Computed values

compound & space group & case & method & volume [Å³ per atom] & measured \\
\hline
cubic Cd4LaY intermetallic & F-43m, #216 & - & r2SCAN & 25.0 & - \\
tetragonal La2ZnO2 (lanthanum zinc oxide) & I4/mmm, #139 & - & r2SCAN & 22.0 & - \\
Sc4AsSe3 & Cmmm & +2% biaxial strain in the (001) plane & r2SCAN & 21.0 & - \\
B4P2AsSb & Amm2 & at 2.5 GPa & PET-OMat-S (machine-learned potential) & 13.6 & - \\
trigonal MgLaAg2Zn2 intermetallic & P-3m1, #164 & - & r2SCAN & 20.9 & - \\
α-Pd3Nb & - & - & PBEsol & 15.0 & volume 15.01 Å³/atom (diffraction) \\
LaY4Au & P4/mmm & - & PBEsol & 28.7 & - \\
tetragonal InGa2PBi2 & I-4m2, #119 & - & HSE06 & 29.6 & - \\
hexagonal AlCu intermetallic & P6/mmm, #191 & under uniaxial strain of -2.4% in the [1-100] direction & SevenNet-0 (machine-learned potential) & 15.4 & unstrained AlCu (C2/m): volume 14.03 Å³/atom (diffraction) \\
Ru3Sn2Si & Cmmm & - & r2SCAN & 15.2 & - \\
monoclinic Bi2Te2O7 & C2/m, #12 & - & PET-MAD-S 1.6+D3(BJ) (machine-learned potential) & 16.1 & - \\
monoclinic Mg2SrPAs & Cm, #8 & - & MS1 & 24.4 & - \\